crystal & symmetry & measured & functional & remark & calculated band-gap energy [eV] \\
\hline
K$_{2}$CuP & Cmcm & - & an optimally tuned hybrid with spin-orbit coupling & - & 2.25 \\
InTe$_{2}$ & C2/m & - & HSE06 & - & 0.09 \\
LaNi$_{3}$In$_{2}$ & P$\bar{6}$2m & - & r2SCAN & - & 0.00 \\
InNb2O6 & C2/m & - & r2SCAN & - & 0.00 \\
CsNdS2 & P63/mmc & - & HSE06 & 4f levels left out & 3.10 \\
Ca4Mn3O10 & Pbca & - & r²SCAN+U & - & 1.50 \\
Y$_{7}$Al$_{24}$CrO$_{48}$ & C2 & - & HSEsol & - & 4.78 \\
Hg$_{2}$Si$_{2}$Sb$_{3}$P & C2 & - & HSE06 & - & 0.41 \\
Sr3Ge2As4 & C2/c & - & HSE06 & - & 1.26 \\
Ba$_{3}$SrNb$_{2}$O$_{9}$ & P$\bar{3}$m1 & - & HSE06 & - & 4.45 \\
SrGa$_{2}$As$_{2}$ & P2/m & - & DD-r²SCANH with spin-orbit coupling & - & 0.89 \\
Cs$_{2}$Ag$_{2}$TiS$_{4}$ & P4$_{2}$/mcm & band gap 2.44 eV (optical absorption) & DD-r²SCANH with spin-orbit coupling & - & 3.10 \\